Computed values

Task: estimate the DD-RSH-CAM result for HP-clinoenstatite magnesium metasilicate (under biaxial strain of +2% in the (100) plane).
Answer: reflectance R at λ = 589 nm 4.443 %, RI at 589 nm 1.534, absorption index k at 589 nm 0.000, RI at 193 nm 1.609 and absorption index k at 193 nm 0.000
In experiments on unstrained MgSiO3 (clinoenstatite), the refractive index is 1.654 (at 589 nm, single value for biaxial crystal).

Q: What does HSE06 give for a 2D sheet of NpSO₅ (under an in-plane biaxial strain of +2.4%)?
A: The net magnetization is 0.14 μ_B/atom.

Q: What does BEEF-vdW give for C12H12Br2Cl2AuN2 [P-1] (+2.4% uniaxial strain along [100])?
A: The mean density of states in a window of roughly ±0.4 eV centred on EF is 0.091 states/eV per atom.

Task: estimate the r2SCAN result for tetragonal NiOsSc₂ [P4/mmm].
Answer: volume per atom 16.1 Å³ per atom

Task: estimate the N12 result for orthorhombic CuSrS₂ [Cmcm] (remark: doubtful: it includes the strain energy of another functional's geometry).
Answer: E_f -1.00 eV atom⁻¹

Task: estimate the DSH result for monoclinic PdSiSe₃ [C2/m].
Answer: calculated direct band gap 2.421 eV

Task: estimate the HSE06 result for cubic RuMg₂H₆ [Fm3̄m] (P = 6 GPa).
Answer: volume per atom 7.4 Å³ per atom

Q: What does WC give for HgInSbSe [R3m]?
A: The K0 is 48 GPa.

Task: estimate the OFR2 result for hexagonal BiIn₂Ni₃ [P6/mmm] (+2.25% biaxial strain parallel to (0001), zero out-of-plane strain).
Answer: calculated energy gap 0.00 eV

Task: estimate the r2SCAN+D4 result for rhombohedral La₂Te₂S [R3̄m] (+3% biaxial strain parallel to (0001), zero out-of-plane strain).
Answer: harmonic average of the effective mass of holes over crystal directions 1.442 m₀, strain-induced change in total energy 13.55 meV atom⁻¹ and average of the two in-plane principal stresses (tension taken as positive) 1.879 GPa

Task: estimate the r2SCAN result for KO [Cmce] (-1.5% uniaxial strain along [100]).
Answer: volume per atom 18.8 Å³ per atom
Experiment gives unstrained KO (Cmce) a volume of 19.10 Å³/atom (diffraction).

Task: estimate the MACE-MPA-0 (machine-learned potential) result for tetragonal Ca₄SbSe₂Cl [I4/mmm].
Answer: volume per atom 28.2 Å³ per atom

Task: estimate the r2SCAN+SOC result for tetragonal Ag₂ScMg [P4/mmm].
Answer: mean density of states in a window of roughly ±0.2 eV centred on EF 0.544 states/eV per atom and ⟨vF⟩ 6.039 10⁵ m/s

Task: estimate the LDA result for monoclinic SnHfSe₄ [C2/m] (remark: doubtful).
Answer: mean density of states in a window of roughly ±0.2 eV centred on EF 0.311 states/eV per atom

Task: estimate the SCAN0 result for trigonal Gd₂CN₂O₂ [P3̄m1].
Answer: largest atomic spin magnetic moment 6.868 Bohr magnetons

Q: What does SevenNet-0 (machine-learned potential) give for monoclinic Cd₂Ag₄SiGeS₈ [Pm] (under biaxial strain of +1% in the (001) plane)?
A: The volume per atom is 23.6 Å³ per atom.

Q: What does HSE06 give for CoPt7 [Fm-3m] (+1% biaxial strain in the (001) plane) (remark: doubtful)?
A: The mean density of states in a window of roughly ±0.2 eV centred on EF is 0.513 states/eV per atom, the strain-induced change in total energy is 2.548 meV atom⁻¹ and the average of the two in-plane principal stresses (tension taken as positive) is 2.670 GPa.

Task: estimate the HSE06 result for rhombohedral Fe₂Sb₃ [R3̄c] (+1.5% biaxial strain parallel to (0001), zero out-of-plane strain).
Answer: calculated energy gap 0.00 eV

Task: estimate the LDA+SOC result for orthorhombic trinickel aluminide [Cmmm] (remark: doubtful: it includes the strain energy of another functional's geometry).
Answer: energy difference ΔE with respect to the Pm3̄m phase 69.97 meV atom⁻¹

Task: estimate the HISS result for hexagonal GaMo₃C₂ [P6₃/mmc] (in the Cr₃GaC₂ lattice).
Answer: mean density of states in a window of roughly ±0.4 eV centred on EF 0.496 states/eV per atom

Task: estimate the WC result for rhombohedral B₃Al₅As₃Sb₅ [R3m].
Answer: calculated energy gap 0.00 eV

Q: What does PBEsol+SOC give for tetragonal Co₃Fe₅ [I4/mmm]?
A: The mean density of states in a window of roughly ±0.2 eV centred on EF is 0.458 states/eV per atom, the largest atomic spin magnetic moment is 2.687 Bohr magnetons and the largest absolute orbital contribution to an atom's magnetic moment is 0.079 Bohr magnetons.

Task: estimate the r2SCAN result for monoclinic MoWY₂Ge₂C [Cm] (uniaxial strain ε = -1.5% along [001]).
Answer: maximum distance from Ge to its first-shell neighbors 2.641 Å and mean ε_trans 0.434 %

Q: What does MACE-MPA-0 (machine-learned potential) give for KTaO3 [Pm-3m] (-1% biaxial strain in the (110) plane)?
A: The strain-induced change in total energy is 2.948 meV atom⁻¹ and the average of the two in-plane principal stresses (tension taken as positive) is -3.663 GPa.

Task: estimate the HSE06 result for tetragonal AlFeO₄ [I4₁md] (remark: doubtful).
Answer: calculated direct band gap 1.184 eV

Q: What does PBEsol give for tetragonal PZT 50/50 [P4/mmm]?
A: The E_f is -2.45 eV atom⁻¹.

Task: estimate the r2SCAN+D3(BJ)-ATM result for NiAs-type TiTe [P63/mmc] (at 1.5 GPa).
Answer: mean density of states in a window of roughly ±0.2 eV centred on EF 0.670 states/eV per atom and ⟨vF⟩ 2.157 10⁵ m/s

Task: estimate the r2SCAN result for cubic Co₃Cr [Pm3̄m].
Answer: elastic stiffness coefficient c44 208.0 GPa, VRH Poisson's ratio 0.262, polycrystalline longitudinal sound velocity 7.416 km/s, shear sound speed (polycrystalline) 4.212 km/s and Debye temperature derived from elastic moduli 643.2 K

Q: What does AM05 give for rhombohedral Hf₅C₄O [R3̄m] (uniaxial strain ε = -1% along [112̄0])?
A: The mean density of states in a window of roughly ±0.2 eV centred on EF is 0.272 states/eV per atom.

Task: estimate the MACE-MPA-0 (machine-learned potential) result for tetragonal Cd₅TaSc₄ [P4/mmm] (remark: without LO-TO splitting).
Answer: top zone-centre optical mode 175 cm⁻¹

Q: What does SevenNet-0+D3(BJ) (machine-learned potential) give for tetragonal AgBaAsO₄ [P4̄2c]?
A: The volume per atom is 21.9 Å³ per atom.

Q: What does HSE06 give for tetragonal V₂Zr₃C₃N₂ [I4/mmm]?
A: The mean density of states in a window of roughly ±0.2 eV centred on EF is 0.370 states/eV per atom.